{"formula": "AgIn2AsTe2", "sg": "I-4m2", "xc": "r2SCAN+rVV10", "V/N [Å^3/atom]": 32}
{"formula": "NiAs-type CoSb", "xc": "r²SCAN", "ΔEf [eV/atom]": 0.0, "observed": "formation enthalpy -39.2 kJ/mol (at 298 K, by direct synthesis calorimetry)"}
{"formula": "Mn3Ni9Ga3Al", "sg": "Pm-3m", "xc": "r²SCAN", "calculated energy gap [eV]": 0.0}
{"formula": "LiLa8Zn7C8", "sg": "Cm", "xc": "r²SCAN", "G-modulus [GPa]": 12, "Young's modulus E [GPa]": 35}
{"formula": "HfW15Ru48", "sg": "Fmm2", "xc": "r²SCAN", "ΔEf [eV/atom]": -0.1}
{"formula": "In2GeS", "sg": "I-42d", "xc": "HSEsol", "calculated energy gap [eV]": 0.7}
{"formula": "MnCo3Ge2", "sg": "P-3m1", "case": "(0001) facet", "xc": "r²SCAN", "E_vac − EF [eV]": 4.3}
{"formula": "Sr12CaAu7", "sg": "R-3", "xc": "r²SCAN", "ΔEf [eV/atom]": -0.6}
{"formula": "Nb4AlC2", "sg": "P6_3/mmc", "xc": "PBEsol", "magnetic moment per atom [μB per atom]": 0.0}
{"formula": "PtBe5", "sg": "F-43m", "xc": "r²SCAN", "calculated energy gap [eV]": 0.1}
{"formula": "Ag3InGa2Se6", "sg": "I-4", "case": "Cr replacing Ag (CrAg)", "xc": "r2SCAN+rVV10, against HSE06's band edges", "donor ionisation energy (EC − ED) [eV]": 0.24, "ionization energy of the deepest defect level, measured from the nearer band edge [eV]": 0.24}
{"formula": "Hf36CoSi17C18", "sg": "P-6m2", "case": "spin-restricted", "xc": "r²SCAN", "ΔEf [eV/atom]": -0.8}
{"formula": "Cr3Al2B2", "sg": "Cmmm", "xc": "r²SCAN", "V/N [Å^3/atom]": 11}
{"formula": "Ba6Fe8S15", "sg": "I4/m", "xc": "HSE06", "calculated energy gap [eV]": 1.1}
{"formula": "La3SbN2", "sg": "Pmmn", "case": "(111) facet", "xc": "r²SCAN", "surface energy per unit area [J m-2]": 0.8}
{"formula": "Ga26AlN27", "sg": "Fm-3m", "case": "(100) surface", "xc": "r²SCAN", "surface energy per unit area [J m-2]": 1.1}
{"formula": "Sm2MnRhO6", "sg": "P2_1/c", "xc": "HSE06", "remark": "4f moments left out", "magnetic moment per atom [μB per atom]": 0.0}
{"formula": "Ag3SbTe4", "sg": "I-42m", "xc": "r2SCAN+rVV10", "volumetric mass density [g/cm³]": 6.10, "E_hull (compound itself excluded from the hull) [meV/atom]": 81, "cohesive energy (E_coh) [eV/atom]": 2.80}
{"formula": "Bi2O2S", "sg": "Pnnm", "case": "F replacing O (FO)", "xc": "derived from HSE06, and from a hydrogen-like model (on r2SCAN's band mass), and from the study of a defect (r2SCAN, against HSE06's band edges)", "formation energy of the ionized donor at the CBM [eV]": 0.47}
{"formula": "SrLaInO4", "sg": "Pmc2_1", "xc": "the study of doping limits (r2SCAN, against HSE06's band edges)", "p-type Fermi-level pinning energy above the valence-band maximum [eV]": 1.53, "n-type pinning energy below the CBM [eV]": 1.06}
{"formula": "Y2Ti3O9", "sg": "Pmc2_1", "xc": "r²SCAN", "G-modulus [GPa]": 83, "Young's modulus E [GPa]": 214}
{"formula": "Zr3Al2N", "sg": "P4_132", "case": "(310) facet", "xc": "r²SCAN", "E_vac − EF [eV]": 3.8}
{"formula": "Ag7Cd4InGe4S16", "sg": "P1", "xc": "r2SCANh", "V/N [Å^3/atom]": 23}
{"formula": "MgBeSi2P4", "sg": "C2", "xc": "an optimally tuned hybrid (PBE-based)", "calculated Eg,dir − Eg,fund (OT hybrid functional) [eV]": 0.00, "optimally tuned short-range exact-exchange fraction [%]": 25.1, "spread of the Wannier function used for tuning [Å²]": 2.77}